Calculated properties

HISS+SOC run on BaMgBiF (space group P4/nmm), (1 0 0) facet, 11.6-Å-thick slab finished: computed smallest direct gap = 1.053 eV; vs lab value: bulk BaMgBiF (LaOAgS-type (1111) tetragonal, P4/nmm): band gap = 0.9 eV (powder, diffuse reflectance)
DFT-r2SCAN run on In4PAsSb2 (space group P3m1) finished: computed gap between filled and empty levels = 0.000 eV
DFT-PBEsol run on Cu2Ni3Sn2 (space group Cm), (0 1 0) facet, 3.9-Å-thick slab finished: work function = 4.5 eV
DFT-r2SCAN run on epsilon-FeSi-type nickel monosilicide, Ga dopant on a Si site, 25% Ga doping finished: lattice constant a = 4.492 Å, mean distance from the doped site to its 7 nearest neighbours = 2.435 Å, change in volume per atom = 1.808 %
DFT-HSE06 run on Y8Si3Ge5O28 (space group P1) finished: bulk modulus = 149 GPa
DFT-r2SCAN run on AuCu3-type uranium trialuminide, Si dopant on an Al site, on 1 of 24 sublattice sites (remark: not the ground state; doubtful) finished: net spin moment of the cell = 20.78 μB
Tersoff (force field) run on SiC (silicon carbide) (space group Amm2) (remark: doubtful: it relaxed to a cell whose proportions differ from the given one's by over 8%) finished: volume = 10 Å³/atom; vs lab value: SiC (R3m): volume = 10.36 Å³/atom (diffraction)
r2SCAN+SOC run on Ti3GaC (space group Pm-3m), neutral C vacancy, simulation box of 40 atoms finished: density of states within about 0.4 eV of the Fermi level = 0.719 states/eV per atom
BEEF-vdW run on Pt3BSi8P6 (space group P1), two widely spaced dopants (remark: doubtful) finished: computed widest gap near the Fermi level = 0.541 eV
r2SCAN+SOC run on TiNiSi-type TiPtGe (remark: doubtful: it includes the strain energy of another functional's geometry) finished: formation energy = -0.8 eV/atom
PET-OMat-S (machine-learned potential) run on In4GaP4As (space group I-4m2), neutral In vacancy (next to 4 P), 30-atom cell, μ_i = μ_i(pure element) finished: formation energy = 3.9 eV
vdW-DF-cx run on PtTa2S6 (space group C2/m), Sb substituting for S (site 2 of 3), 1 in 18 (remark: doubtful: it includes the strain energy of another functional's geometry) finished: substitution energy = 2.5 eV
MACE-MPA-0 (machine-learned potential) run on Fe2Co5RuGa8 (space group I4/mmm) finished: shear modulus (Hill average) = 70.56 GPa, Young's modulus (Hill average) = 184.4 GPa, highest zone-centre vibration of the computed cell = 253.1 cm⁻¹, energy of mixing from FeCo3Ga4 and FeRu3Ga4 in the P4/mmm structure = 1.208 meV/atom, Poisson's ratio (Hill average) = 0.306, longitudinal speed of sound in a polycrystal = 5.314 km/s
DFT-r2SCAN run on AgPSe (space group Pnma) finished: computed band gap = 0.0 eV
PBEsol+DMFT run on Zr4Ru (space group I4/m) finished: largest lasting moment of a d shell in the paramagnet = 0.092 μB, largest instantaneous moment of a d shell = 1.483 μB
DFT-PBEsol run on ZnCuO2 (space group P4/mmm) finished: density = 7.076 g/cm³, mean distance to the nearest neighbour = 2.108 Å, mean distance from Zn to its 6 nearest neighbours = 2.114 Å, mean distance from Cu to its 6 nearest neighbours = 2.114 Å
DFT-r2SCAN run on β1-Cu3Al (space group Fm-3m), Si substituting for Cu (next to 4 Al and 4 Cu), 1 in 24 finished: density of states within about 0.4 eV of the Fermi level = 0.250 states/eV per atom
DFT-r2SCAN run on Hf2WSi2 (space group P4/mbm), (1 0 0) facet, 13.2-Å-thick slab finished: mean distance to the nearest neighbour = 2.553 Å, distance between the film's outermost nuclei = 12.01 Å, shortest distance between two atoms = 2.406 Å
HSEsol run on In3Ga2P2As3 (space group Imm2), B substituting for Ga (next to 4 As), 1 in 6 finished: computed widest gap near the Fermi level = 1.041 eV, computed gap between filled and empty levels = 1.041 eV
PET-OMat-S (machine-learned potential) run on CaTiP2O8 (space group C2/m), neutral P vacancy, 36-atom cell, from the pure elements finished: formation energy = 10.3 eV
DFT-HSE06 run on BaYCuSe3 (space group P21/m) finished: shortest distance between two atoms = 2.494 Å
HISS run on CaPtAs (space group Pmc21), (110) surface, 11.7 Å film finished: ionization energy = 4.2 eV
DFT-HSE06 run on Sc3Ru2Pt, (101)-cut slab, approx. thickness: 12 Å, orientation: {310} (parent cubic basis), substitution: Fe for outermost Ru finished: work function = 3.2 eV
LDA+U run on CaMoO4 (space group I41/amd), V substituting for Mo, 1 in 6 finished: net spin moment of the cell = 1 μB, largest spin moment on one atom = 0.232 μB